GaN (P63/mmc) by HSE06@PBE => calculated smallest direct gap 2.892 eV [experimental value: GaN (hexagonal, P63mc): band gap = 3.4 eV]
Na2NiPbO4 (#10) by HISS => mean electron effective mass 0.38 electron masses
ScTiRh2 (P4/mmm) by DFT (PBEsol) => formation energy -0.86 eV per atom
NbSn4S6Se4 (#156) by HSE06+D3(BJ) => density of states within about 0.4 eV of the Fermi level 0.122 states/eV per atom
In4Ga2Te3Se3 (#156), -1.2% biaxial strain in the (0001) plane by PET-MAD-S 1.6+D3(BJ) (machine-learned potential) => volume 30.1 Å³ per atom
Ba2IrPtS6 (#225) by HSEsol => calculated band gap 0.00 eV
Bi2TeO6 (#41) by mBJ => hole mass (harmonic mean over directions) 3.349 m_e
Sn2Ge3Se2Te3 (Imm2), +3% uniaxial strain along [001] by hybrid DFT (HSE06) => calculated band gap 0.15 eV
ordered PbHf0.5Zr0.5O3 (#225), on the lattice of Pb2HfTiO6 by rSCAN => hole mass (harmonic mean over directions) 0.451 m_e
ScAl2BN4 (#10), on the lattice of GaAl2BN4 by DFT-LDA => calculated band gap 1.41 eV
ordered PbS0.25Se0.5Te0.25 (#12), +1.5% biaxial strain in the (001) plane by hybrid DFT (HSE06) (remark: doubtful: the step to a band edge, which was taken from another method's bands, may not hold here) => calculated band gap 0.85 eV
Sc4CoZnAlGa (#160) by PBEsol+DMFT => largest lasting moment of a d shell in the paramagnet 0.781 μB, largest instantaneous moment of a d shell 1.610 μB, mass enhancement of the quasiparticles 1.695
Mg5MnS6 (#12) by DFT (r2SCAN) => lattice constant a 6.360 Å, lattice constant b 11.02 Å, lattice constant c 6.360 Å, density 2.915 g/cm³, mean distance to the nearest neighbour 2.595 Å, β of the conventional cell 109.5 °
Sr3Au2Sn3Pb (#2), P1 order with 0% unlike pairs by DFT (PBEsol) => density 7.969 g/cm³, mean distance to the nearest neighbour 2.930 Å, lattice constant a 6.261 Å, lattice constant b 9.335 Å, lattice constant c 9.889 Å
Ba2MnP2O8 (#12) by CHGNet 0.3.0 (machine-learned potential) => volume 17.1 Å³ per atom [experimental value: Ba2MnP2O8 (P21/c): volume = 14.89 Å³/atom (diffraction)]
Ti4RuAu (#123), +3.6% uniaxial strain along [001] by MS-PBEl => calculated band gap 0.00 eV